## tetragonal TeO₂ (tellurium dioxide) (P4₁2₁2, no. 92)
DFT-HSE06 results
calculated VBM–CBM gap: 3.5 eV
measured: TeO2 (amorphous): optical gap 3.79 eV (UV optical absorption)

## orthorhombic HfNi₂Y (Amm2, no. 38)
DFT-r2SCAN results
volume: 18 Å3/atom

## monoclinic CsCuNd₂Se₄ (P2/m, no. 10)
DFT-HSE06 results
E_form of the lowest-energy stoichiometric antisite pair: 1.70 eV

## Ba8LaZn3Ta6O27 (P-31m), neutral O vacancy, O-rich
DFT-r2SCAN results
formation energy E_f: 5.6 eV

## TaW3Ir4 (Pmm2)
DFT-r2SCAN results
bulk modulus: 339 GPa

## rhombohedral B₃₂CsN₈O₈Ti₂₈ (R3̄m, no. 166)
r2SCAN+rVV10 results
formation enthalpy: -1.6 eV per atom

## rhombohedral AsB₁₆O₄₈Rh₁₅ (R3̄, no. 148)
B3LYP results
volume: 9 Å3/atom

## monoclinic C₄Hf₅Ta (C2/m, no. 12)
DFT-r2SCAN results
magnetization M: 0.0 Bohr magnetons per atom

## monoclinic Cs₂GeMgSe₂Te₂ (C2, no. 5)
HSE06+D3 results
calculated smallest direct band-gap energy Eg,dir: 2.54 eV
calculated energy gap including spin-orbit interaction: 2.35 eV
crystallographic density Dx: 4.50 g/cm^3
energy relative to competing phases: 47 meV/atom

## rhombohedral AlB₂GaO₆ (R3̄, no. 148)
DFT-HSE06 results
calculated smallest direct band-gap energy Eg,dir: 7.02 eV
calculated energy gap including spin-orbit interaction: 7.01 eV

## RhIn2 (Cmcm)
DFT-r2SCAN results
volume: 20 Å3/atom

## Hf2In2C (P63/mmc)
DFT-r2SCAN results
volume: 19 Å3/atom

## tetragonal BaO₆PbTi₂ (I4mm, no. 107)
G0W0@r2SCAN, before the exciton results
calculated fundamental gap from G0W0 without electron–hole interaction: 3.72 eV

## rhombohedral Ga₉KO₁₆Sn₂ (R3̄m, no. 166)
DFT-r2SCAN results
crystallographic density Dx: 5.53 g/cm^3
energy of cohesion: 4.78 eV per atom

## monoclinic Hf₃O₁₀Se₂Zr₃ (Pc, no. 7)
r2SCAN+rVV10 results
formation enthalpy: -3.4 eV per atom

## Mg3(PO4)2 (Cmce)
DFT-HSE06 results
formation enthalpy: -2.7 eV per atom
measured: Mg3(PO4)2 (P21/c): formation enthalpy -3780 kJ/mol (powder, 298 K, tabulated thermochemical value)

## Sc4IrGa12 (Im-3m)
DFT-r2SCAN results
crystallographic density Dx: 6.97 g/cm^3
energy relative to competing phases: 14 meV/atom
energy of cohesion: 3.93 eV per atom
total density of states (TDOS) at EF: 0.27 per eV per atom

## cadmium silicon phosphide chalcopyrite
r2SCAN+rVV10 results
shear modulus: 42 GPa
Young's modulus: 109 GPa

## rhombohedral BrCu₃FGaLa₅Si₄ (R3m, no. 160)
r2SCAN+rVV10, for its lowest face results
surface formation energy per unit area: 0.35 J/m2
work function Φ: 3.11 eV

## triclinic Ge₆O₂₇Pr₁₀ (P1, no. 1)
DFT-r2SCAN results
shear modulus: 56 GPa
Young's modulus: 147 GPa

## rhombohedral AuS₂Y (R3̄m, no. 166)
DFT-HSE06 results
calculated smallest direct band-gap energy Eg,dir: 3.52 eV
calculated energy gap including spin-orbit interaction: 2.59 eV

## triclinic MnNi₁₃O₁₄ (P1̄, no. 2), neutral Ni vacancy defect (Vac_Ni), Ni-rich
r2SCAN+U results
formation energy E_f: 1.5 eV

## hexagonal CuNZr₂ (P6₃/mmc, no. 194)
DFT-r2SCAN results
bulk modulus: 149 GPa

## YO (R-3m)
r2SCAN+rVV10 results
magnetization M: 0.0 Bohr magnetons per atom